At the DFT (PBEsol) level, CuZnAs (space group P63mc) shows an elastic constant C33 of 100.7 GPa, an elastic constant C44 of 17.33 GPa, a Poisson's ratio (Hill average) of 0.349, a longitudinal speed of sound in a polycrystal of 4.277 km/s, a transverse speed of sound in a polycrystal of 2.059 km/s and an elastic Debye temperature of 265.2 K.
At the DFT (PBEsol) level, CaNiN (space group P42/mmc) shows an elastic constant C33 of 145.1 GPa, an elastic constant C44 of 45.40 GPa, a Poisson's ratio (Hill average) of 0.283, a longitudinal speed of sound in a polycrystal of 6.725 km/s, a transverse speed of sound in a polycrystal of 3.698 km/s and an elastic Debye temperature of 505.4 K.
At the optB88-vdW level, 1T-hafnium disulfide shows an elastic constant C33 of 43.72 GPa, an elastic constant C44 of 12.16 GPa and a Poisson's ratio (Hill average) of 0.221.
According to rVV10, NbWMoTe6 (space group P3m1) has an elastic constant C33 of 41.69 GPa, an elastic constant C44 of 15.65 GPa and a Poisson's ratio (Hill average) of 0.254.
According to DFT (r2SCAN), Ba2SbBr (space group R-3m) (on the lattice of Ba2BiBr) has an elastic constant C33 of 22.72 GPa, an elastic constant C44 of 14.01 GPa, a Poisson's ratio (Hill average) of 0.245, a longitudinal speed of sound in a polycrystal of 2.839 km/s, a transverse speed of sound in a polycrystal of 1.650 km/s and an elastic Debye temperature of 154.9 K.
According to rev-vdW-DF2, niobium nitride (space group I41md) has an elastic constant C33 of 617.5 GPa, an elastic constant C44 of 210.9 GPa, a Poisson's ratio (Hill average) of 0.206, a longitudinal speed of sound in a polycrystal of 8.842 km/s, a transverse speed of sound in a polycrystal of 5.378 km/s and an elastic Debye temperature of 795.2 K. As measured, NbN (hexagonal epsilon-NbN, P63/mmc) has a Poisson's ratio of 0.272 (ceramic, 300 K, ultrasonic interferometry), a longitudinal speed of sound of 8.77 km/s (ceramic, 300 K, ultrasonic interferometry) and a transverse speed of sound of 4.91 km/s (ceramic, 300 K, ultrasonic interferometry). As measured, NbN (phase not stated) has a Debye temperature of 309 K.
At the DFT (r2SCAN) level, chalcopyrite cadmium silicon arsenide (space group I-42d) shows an elastic constant C33 of 88.63 GPa, an elastic constant C44 of 47.57 GPa, a Poisson's ratio (Hill average) of 0.283, a longitudinal speed of sound in a polycrystal of 4.771 km/s, a transverse speed of sound in a polycrystal of 2.626 km/s and an elastic Debye temperature of 302.3 K.
At the DFT (PBEsol) level, Ni3Mo2Al (space group P4/mmm) shows an elastic constant C33 of 296.1 GPa, an elastic constant C44 of 159.9 GPa, a Poisson's ratio (Hill average) of 0.297, a longitudinal speed of sound in a polycrystal of 6.494 km/s, a transverse speed of sound in a polycrystal of 3.490 km/s and an elastic Debye temperature of 501.9 K.
At the DFT (r2SCAN) level, Ti2Al3Ru3 (space group R-3m) shows an elastic constant C33 of 317.5 GPa, an elastic constant C44 of 69.35 GPa, a Poisson's ratio (Hill average) of 0.320, a longitudinal speed of sound in a polycrystal of 6.221 km/s, a transverse speed of sound in a polycrystal of 3.202 km/s and an elastic Debye temperature of 435.9 K.
According to DFT-LDA, Sc3CuO (space group P4/mbm) has an elastic constant C33 of 224.1 GPa, an elastic constant C44 of 65.92 GPa, a Poisson's ratio (Hill average) of 0.262, a longitudinal speed of sound in a polycrystal of 6.771 km/s, a transverse speed of sound in a polycrystal of 3.843 km/s and an elastic Debye temperature of 515.1 K.
According to DFT (r2SCAN), lutetium polonide (space group P63/mmc) has an elastic constant C33 of 96.26 GPa, an elastic constant C44 of 28.96 GPa, a Poisson's ratio (Hill average) of 0.292, a longitudinal speed of sound in a polycrystal of 2.974 km/s, a transverse speed of sound in a polycrystal of 1.613 km/s and an elastic Debye temperature of 172.0 K.
At the hybrid DFT (HSE06) level, MoNi7 (space group P-6m2) shows an elastic constant C33 of 405.1 GPa, an elastic constant C44 of 60.62 GPa, a Poisson's ratio (Hill average) of 0.342, a longitudinal speed of sound in a polycrystal of 5.970 km/s, a transverse speed of sound in a polycrystal of 2.928 km/s and an elastic Debye temperature of 440.8 K.
According to DFT (PBEsol), ZrTiSn2Se2 (space group P4mm) has an elastic constant C33 of 217.2 GPa, an elastic constant C44 of 24.68 GPa and a Poisson's ratio (Hill average) of 0.308.
At the DFT (r2SCAN) level, Ba2Sc2O5 (space group P4/mmm) (at p = 20 GPa) shows an elastic constant C33 of 228.4 GPa, an elastic constant C44 of 67.29 GPa, a Poisson's ratio (Hill average) of 0.342, a longitudinal speed of sound in a polycrystal of 6.927 km/s, a transverse speed of sound in a polycrystal of 3.398 km/s and an elastic Debye temperature of 473.9 K.
According to DFT (PBEsol), SrAgAl (space group P-62m) (on the lattice of SrAgIn) has an elastic constant C33 of 55.81 GPa, an elastic constant C44 of 26.48 GPa and a Poisson's ratio (Hill average) of 0.388.
At the DFT (PBEsol) level, Na3NO3Se (space group R3c) shows an elastic constant C33 of 78.60 GPa, an elastic constant C44 of 27.27 GPa, a Poisson's ratio (Hill average) of 0.319, a longitudinal speed of sound in a polycrystal of 4.233 km/s, a transverse speed of sound in a polycrystal of 2.185 km/s and an elastic Debye temperature of 299.8 K.
At the DFT (PBEsol) level, Zr2CoPtCu2In2 (space group P-4m2) (same cell size and shape as Zr2CoPtCu2Al2) shows an elastic constant C33 of 263.6 GPa, an elastic constant C44 of 98.27 GPa, a Poisson's ratio (Hill average) of 0.373, a longitudinal speed of sound in a polycrystal of 5.244 km/s, a transverse speed of sound in a polycrystal of 2.356 km/s and an elastic Debye temperature of 321.8 K.
According to DFT (r2SCAN), Ti2Ru4Ni2B (space group I4/mmm) has an elastic constant C33 of 321.6 GPa, an elastic constant C44 of 134.7 GPa, a Poisson's ratio (Hill average) of 0.302, a longitudinal speed of sound in a polycrystal of 6.612 km/s, a transverse speed of sound in a polycrystal of 3.519 km/s and an elastic Debye temperature of 503.7 K.
At the DFT (PBEsol) level, NaGaGeSe4 (space group I-4) (same cell size and shape as AgGaGeSe4) shows an elastic constant C33 of 54.45 GPa, an elastic constant C44 of 13.88 GPa, a Poisson's ratio (Hill average) of 0.383, a longitudinal speed of sound in a polycrystal of 3.211 km/s, a transverse speed of sound in a polycrystal of 1.400 km/s and an elastic Debye temperature of 162.2 K.
At the DFT (r2SCAN) level, Nb2Co2GaBi (space group I-42d) shows an elastic constant C33 of 292.2 GPa, an elastic constant C44 of 72.63 GPa, a Poisson's ratio (Hill average) of 0.283, a longitudinal speed of sound in a polycrystal of 5.364 km/s, a transverse speed of sound in a polycrystal of 2.953 km/s and an elastic Debye temperature of 381.6 K.
At the DFT (r2SCAN) level, RbK4CuAs2 (space group R-3m) (on the lattice of RbK4CuSb2) shows an elastic constant C33 of 6.91 GPa, an elastic constant C44 of 2.70 GPa, a Poisson's ratio (Hill average) of 0.259, a longitudinal speed of sound in a polycrystal of 2.225 km/s, a transverse speed of sound in a polycrystal of 1.269 km/s and an elastic Debye temperature of 126.6 K.
At the DFT (r2SCAN) level, Co2NiAl4 (space group R-3m) shows an elastic constant C33 of 275.4 GPa, an elastic constant C44 of 95.81 GPa, a Poisson's ratio (Hill average) of 0.238, a longitudinal speed of sound in a polycrystal of 7.433 km/s, a transverse speed of sound in a polycrystal of 4.359 km/s and an elastic Debye temperature of 616.6 K.
According to DFT (r2SCAN), wurtzite SiGe (space group P63mc) has an elastic constant C33 of 208.0 GPa, an elastic constant C44 of 50.71 GPa, a Poisson's ratio (Hill average) of 0.196, a Vickers hardness (empirical estimate) of 9.645 GPa, a longitudinal speed of sound in a polycrystal of 6.561 km/s and a transverse speed of sound in a polycrystal of 4.033 km/s.
At the DFT (r2SCAN) level, VMnAl2 (space group P4/mmm) (remark: doubtful) shows an elastic constant C33 of 208.8 GPa, an elastic constant C44 of 124.7 GPa, a Poisson's ratio (Hill average) of 0.220, a longitudinal speed of sound in a polycrystal of 7.139 km/s, a transverse speed of sound in a polycrystal of 4.279 km/s and an elastic Debye temperature of 585.4 K.